First-principles data

compound & symmetry & case & expt. & theory & remark & ω_max(Γ) [cm^-1] \\
\hline
V₂Al₃ & C2/m, #12 & -2% uniaxial deformation along [001] & - & PET-OMAD-S (machine-learned potential) & without LO-TO splitting & 367 \\
AlB₂P₂As & I-4m2, #119 & - & - & PET-OMat-S (machine-learned potential) & without LO-TO splitting & 680 \\
Mn₂Co₃Ga & Cmmm, #65 & - & - & r2SCAN meta-GGA & without LO-TO splitting & 301 \\
Fr2MoCuI6 & Fm-3m & - & - & GGA-PBEsol & not the ground state; without LO-TO splitting & 168 \\
PbZn₃Se₃Te & R3m, #160 & - & - & GGA-PBEsol & without LO-TO splitting & 216 \\
BeZnGe₂As₄ & I-4, #82 & -0.5% uniaxial deformation along [110] & - & r2SCAN meta-GGA & without LO-TO splitting & 511 \\
NiIr7 & Fm-3m & - & - & HSE06 hybrid DFT & without LO-TO splitting & 215 \\
Ti₂Ni & I4/mmm, #139 & (001)-plane biaxial strain: -1.2% & - & r2SCAN meta-GGA & without LO-TO splitting & 327 \\
In2PAs & R3m & +1% biaxial strain in the (0001) plane & - & GFN1-xTB (tight binding) & without LO-TO splitting & 337 \\
pyrochlore Lu₂V₂O₇ & - & 3 GPa & - & GGA-PBEsol & without LO-TO splitting & 667 \\
MgY₂Te₄ & R-3m, #166 & with the lattice vectors of MgBi₂Te₄ & - & BEEF-vdW & without LO-TO splitting & 216 \\
HfTiSe₄ & P2/m, #10 & (100)-plane biaxial strain: -2% & - & rVV10 & without LO-TO splitting & 262 \\
YNiAuZn & R3m, #160 & - & - & GGA-PBEsol & without LO-TO splitting & 221 \\
TaAl & P-6m2, #187 & - & - & GGA-PBEsol & without LO-TO splitting & 336 \\
Al₃N₂As & P3m1, #156 & - & - & MACE-MPA-0 (machine-learned potential) & without LO-TO splitting & 771 \\
TiNbMoAl & P4mm, #99 & - & - & GGA-PBEsol & without LO-TO splitting & 312 \\
MoZrCrRu & P4mm, #99 & - & - & r2SCAN meta-GGA & without LO-TO splitting & 302 \\
TaMo₅ & Cmmm, #65 & (001) biaxial strain, ε_∥ = +2%, ε_⊥ = 0 & - & PET-OMAD-S (machine-learned potential) & without LO-TO splitting & 241 \\
AlN & F-43m, #216 & -2% uniaxial deformation along [110] & AlN (F-43m): highest zone-centre phonon 646 cm⁻¹ (film, infrared spectroscopic ellipsometry) & r2SCAN meta-GGA & without LO-TO splitting & 681 \\
SnGe₃S₄ & Pm, #6 & (001) biaxial strain, ε_∥ = +2.4%, ε_⊥ = 0 & - & rVV10 & without LO-TO splitting & 303 \\
LuTi₂Ga₄ & I4/mmm, #139 & - & - & r2SCAN meta-GGA & without LO-TO splitting & 306 \\
YCd₂SbO₆ & R3, #146 & +2.25% shear deformation between [0001] and [11-20] & - & HSE06 hybrid DFT & without LO-TO splitting & 724 \\
V₂W & P-3m1, #164 & - & - & GGA-PBEsol & without LO-TO splitting & 254 \\
YIrP₂ & I-4m2, #119 & - & - & PET-OMat-S (machine-learned potential) & without LO-TO splitting & 361 \\